Task: estimate the HSE06 result for fluorine on the oxygen site in CdPbO₃ (space group R3̄) (site fraction 1/18).
Answer: calculated widest gap near the Fermi level 0.643 eV and calculated gap between filled and empty levels 0.000 eV

Q: What does HSE06 give for tellurium on the phosphorus site in ordered ZnSiP₀.₅As₁.₅ (space group C2) (site fraction 1/4) (remark: doubtful: the k-mesh, or the interpolation on it, may be too coarse)?
A: The calculated widest gap near the Fermi level is 1.634 eV.

Task: estimate the TPSSh result for TlBr (space group P6₃/mmc).
Answer: calculated widest gap near the Fermi level 2.732 eV and calculated gap between filled and empty levels 2.732 eV
Measurements on TlBr (CsCl structure, Pm-3m) find a band gap of 2.66 eV (4.2 K, indirect, X6+ to R6-).

Task: estimate the r2SCAN0 result for KMg₄Sb₃ (space group P4/mmm).
Answer: calculated widest gap near the Fermi level 1.966 eV and calculated gap between filled and empty levels 1.966 eV

Task: estimate the HSE06 result for CsBeCl₃ (space group C2/m).
Answer: calculated widest gap near the Fermi level 6.997 eV and calculated gap between filled and empty levels 6.997 eV

Task: estimate the vdW-DF-cx result for Sn substituting for C (site 3 of 3) in 6H-SiC (space group P63mc) (1 in 24) (remark: doubtful: the cell, or its vacuum, may be too small for this result).
Answer: calculated widest gap near the Fermi level 0.253 eV and calculated gap between filled and empty levels 0.000 eV
In experiments on undoped SiC (6H, P63mc), the band gap is 2.86 eV (300 K).

Task: estimate the HSE06 result for Sb substituting for Ge (next to 1 Se) in Ge4SeTe3 (space group Pmc21) (6.25% Sb).
Answer: calculated widest gap near the Fermi level 0.235 eV and calculated gap between filled and empty levels 0.000 eV

Q: What does HSE06 give for Ti2Pd2InSb (space group Fdd2)?
A: The calculated widest gap near the Fermi level is 0.748 eV and the calculated gap between filled and empty levels is 0.748 eV.

Q: What does HSE06 give for zirconium on the tantalum site (site 2 of 2) in SrTa₂V₂O₁₁ (space group Cm) (site fraction 1/4) (remark: doubtful: a hybrid seldom loses a moment, so this one has probably kept a false state from its start)?
A: The calculated widest gap near the Fermi level is 3.502 eV, the calculated gap between filled and empty levels is 0.000 eV, the net spin moment of the cell is 0.000 μB and the largest spin moment on one atom is 0.230 μB.

Q: What does HSE06 give for carbon on the nitrogen site (site 5 of 5) in ordered Sc₀.₆₂₅Al₀.₃₇₅N (space group Pmmm) (3.12% C-doped)?
A: The calculated widest gap near the Fermi level is 1.117 eV and the calculated gap between filled and empty levels is 0.000 eV.

Task: estimate the HSE06 result for Cd substituting for In in GdInO3 (space group P63cm) (1 in 6).
Answer: calculated widest gap near the Fermi level 2.579 eV, calculated gap between filled and empty levels 0.690 eV, net spin moment of the cell 41 μB and largest spin moment on one atom 6.939 μB

Q: What does TM give for gold on the tantalum site in MgTa₂O₆ (space group P4₂/mnm) (site fraction 1/8)?
A: The calculated widest gap near the Fermi level is 1.243 eV and the calculated gap between filled and empty levels is 1.000 eV.
Experiment gives MgTa2O6 (P42/mnm) an optical gap of 4.28 eV (at an unstated temperature, from the absorption edge in transmission, on a single crystal).

Q: What does HSE06 give for a neutral vacancy on the tellurium sublattice (site 5 of 6) in Cd₇STe₆ (space group R3m) (42-site supercell)?
A: The calculated widest gap near the Fermi level is 1.477 eV and the calculated gap between filled and empty levels is 1.477 eV.

Q: What does HSE12s give for manganese on the vanadium site in K₂H₂VOF₅ (space group C2/c) (site fraction 1/4) (remark: doubtful: the cell isn't fully relaxed)?
A: The calculated widest gap near the Fermi level is 3.713 eV, the calculated gap between filled and empty levels is 3.713 eV, the net spin moment of the cell is 10 μB and the largest spin moment on one atom is 3.479 μB.

Task: estimate the r2SCAN result for Bi substituting for Ti in LiNbO3-type ZnTiO3 (space group R3c) (1 in 8).
Answer: calculated widest gap near the Fermi level 1.454 eV and calculated gap between filled and empty levels 0.172 eV
In experiments on undoped ZnTiO3 (R-3), the band gap is 3.06 eV.

Task: estimate the PBEsol result for SiBi₄Se₇ (space group P3̄m1).
Answer: calculated widest gap near the Fermi level 0.327 eV and calculated gap between filled and empty levels 0.327 eV

Task: estimate the PBEsol result for a neutral O vacancy in ZnO (space group Pm-3n) (24-atom cell).
Answer: calculated widest gap near the Fermi level 1.901 eV and calculated gap between filled and empty levels 1.901 eV
Measurements on undoped ZnO (phase not stated) find a band gap of 3.37 eV (bulk literature value).

Task: estimate the HSE06 result for cadmium on the magnesium site (site 1 of 2) in ordered Mg₀.₅Hg₀.₅S (space group P1) (site fraction 1/8).
Answer: calculated widest gap near the Fermi level 1.946 eV and calculated gap between filled and empty levels 1.946 eV

Task: estimate the RS-DDH result for ordered Mg₀.₄Zn₀.₆S₀.₈Se₀.₂ (space group Cm).
Answer: calculated widest gap near the Fermi level 3.675 eV and calculated gap between filled and empty levels 3.675 eV

Q: What does DD-r2SCANH give for tin on the niobium site in fergusonite GdNbO₄ (site fraction 1/4)?
A: The calculated widest gap near the Fermi level is 4.690 eV, the calculated gap between filled and empty levels is 0.531 eV, the net spin moment of the cell is 27 μB and the largest spin moment on one atom is 6.954 μB.
Experimentally, undoped GdNbO4 (monoclinic fergusonite, C2/c) has a band gap of 4.93 eV (powder, UV-vis diffuse reflectance).

Q: What does PBE0 give for LiScPb₂O₆ (space group R3) (remark: doubtful)?
A: The calculated widest gap near the Fermi level is 3.064 eV.

Q: What does HSE06 give for a nanosheet of Zr₃S₂Se₄?
A: The calculated widest gap near the Fermi level is 1.439 eV and the calculated gap between filled and empty levels is 1.439 eV.

Task: estimate the HSE06 result for beryllium on the aluminum site (site 4 of 4) in Ga₂Al₄P₃As₃ (space group P3m1) (site fraction 1/16).
Answer: calculated widest gap near the Fermi level 1.852 eV and calculated gap between filled and empty levels 0.000 eV

Task: estimate the MVS result for Ga substituting for Sn in AgSnAsTe3 (space group P21/m) (1 in 4).
Answer: calculated widest gap near the Fermi level 0.285 eV and calculated gap between filled and empty levels 0.000 eV